When CSi2Sn5 (P3m1) is calculated with SCAN (remark: doubtful: it includes the strain energy of another functional's geometry), the energy of formation is 0.66 eV/atom.

When Mg2Zn3O5 (Cm) (+1.5% uniaxial strain along [100]) is calculated with HSE06@PBE, the computed band gap is 3.45 eV. As measured, Zn0.6Mg0.4O (alloy, wurtzite, P63mc) has an optical gap of 4.35 eV (film, 298 K, direct-gap plot, excitonic edge, barrier layer, optical transmittance).

When N2NbTa (P-6) is calculated with PET-OMat-S (machine-learned potential) (remark: without LO-TO splitting), the top optical phonon is 660 cm-1.

We ran GFN1-xTB (tight binding) on NbMo2TaS8 (P-6m2) (at 1 GPa) and found that its density of states within about 0.4 eV of the Fermi level is 0.440 states/eV per atom.

When Ni2Pd (P-3m1) is calculated with PET-OMat-S (machine-learned potential) (remark: without LO-TO splitting), the top optical phonon is 265 cm-1.

When AgCu2In (Pm) is calculated with SevenNet-l3i5 (machine-learned potential), the bulk modulus is 99 GPa.

When CoFe6Pt (P4/mmm) ((100) plane strained biaxially by -0.8%) is calculated with GGA-PBEsol, the density of states within about 0.2 eV of the Fermi level is 0.644 states/eV per atom, the spin polarisation near the Fermi level is -36.70 %, the largest spin moment on one atom is 2.684 μB, the energy relative to the unstrained cell is 2.038 meV/atom and the mean in-plane stress, positive in tension is -3.306 GPa.

When cubic BN ((111) plane strained biaxially by +3%) is calculated with GGA-PBE, the computed band gap is 4.30 eV. As measured, unstrained BN (zinc blende, F-43m) has a band gap of 6.36 eV (8 K, luminescence excitation spectroscopy).

We ran r²SCAN on N4NbZr3 (P-6m2) and found that its volume is 11.7 Å³/atom.

We ran GGA-PBEsol on Ba2O6PbTi (Amm2) (ε_[100] = -4.5%, uniaxial) (remark: doubtful) and found that its mean electron mass is 0.64 m_e.

When HfO6Sr2Zr (P4/m) is calculated with r²SCAN, the hole mass (harmonic mean over directions) is 1.240 m_e.

When MgO2Zn (R-3m) (ε_[0001] = +2.4%, uniaxial) is calculated with PBE+D3, the computed band gap is 2.43 eV. In the lab, MgO2Zn (alloy, P63mc) shows a band gap of 4.5 eV (film).

When CoNi4Al5 (P4/mmm) (+1% uniaxial strain along [100]) is calculated with r²SCAN, the density of states within about 0.2 eV of the Fermi level is 0.449 states/eV per atom.

When InAlO3 (C2/m) (at 2 GPa) is calculated with HSE06@PBE, the computed smallest direct gap is 4.222 eV.

When AsGa2P (P3m1) is calculated with r²SCAN+rVV10, the mean electron mass is 0.18 m_e.

When Bi2NaNbO6 (P4mm) is calculated with DFT-LDA, the volume is 14.4 Å³/atom.

We ran r²SCAN on CsCl-type AlRu and found that its volume is 13.3 Å³/atom. When AlRu (Pm-3m) is measured, the volume is 13.39 Å³/atom (diffraction).

When B2GaP3 (Cmc2_1) ((100) plane strained biaxially by +2.4%) is calculated with GGA-PBEsol, the volume is 14.8 Å³/atom.

When AuGaO2 (P4mm) is calculated with DFT-LDA, the density of states within about 0.2 eV of the Fermi level is 0.404 states/eV per atom.

When a sheet of PtS4Zr (in-plane uniaxial ε = +1%, ⊥ shortest lattice translation) is calculated with GFN1-xTB (tight binding), the energy relative to the unstrained cell is 0.384 meV/atom and the uniaxial stress, positive in tension is 0.354 N/m.

When Pb2ZnS2Se (P3m1) is calculated with PET-MAD-S 1.6 (machine-learned potential), the energy of formation is -0.63 eV/atom.

When LuGa3 (Pm-3m) is calculated with rev-vdW-DF2, the bulk modulus is 69 GPa.

We ran PET-MAD-S 1.6 (machine-learned potential) on CdFMgP (P-6m2) and found that its energy of formation is -1.32 eV/atom.

When α-Fe2O3 (R-3c) (+4.5% biaxial strain in the (0001) plane) is calculated with r²SCAN, the mean in-plane stress, positive in tension is 16.15 GPa.